BaZn2N2 [P-3m1]
functional: SCAN
average volume per atom: 14.7 Å^3/atom

Sr2IrPtCN [No. 22]
functional: MACE-MPA-0 (machine-learned potential)
average volume per atom: 19.8 Å^3/atom

Ag2CdGeSe3Te [No. 8], (010) in-plane biaxial strain of +1.6%
functional: HSEsol
average volume per atom: 27.3 Å^3/atom

BaIrNiCu [R3m], -0.8% biaxial strain in the (0001) plane
functional: GGA-PBEsol
average volume per atom: 20.2 Å^3/atom

CrW3Sb8 [No. 89]
functional: MACE-MPA-0 (machine-learned potential)
remark: not the ground state
average volume per atom: 21.1 Å^3/atom

ZrSe [No. 129]
functional: GGA-PBEsol
average volume per atom: 19.7 Å^3/atom

TiFe2Co2Au [Imm2], -1% biaxial strain in the (001) plane
functional: CHGNet 0.3.0 (machine-learned potential)
average volume per atom: 12.8 Å^3/atom

Sc2PN [No. 123]
functional: r²SCAN
average volume per atom: 15.2 Å^3/atom

chalcopyrite copper aluminum sulfide
functional: WC
average volume per atom: 18.2 Å^3/atom
experiment: volume 18.57 Å³/atom (diffraction)

WZrTi2N4 [No. 25]
functional: SevenNet-l3i5 (machine-learned potential)
average volume per atom: 10.4 Å^3/atom

Sc2SeO [No. 166]
functional: SevenNet-l3i5 (machine-learned potential)
average volume per atom: 15.3 Å^3/atom

In3Ga2AsSb4 [R3m]
functional: PBEsol+D3(BJ)
average volume per atom: 29.9 Å^3/atom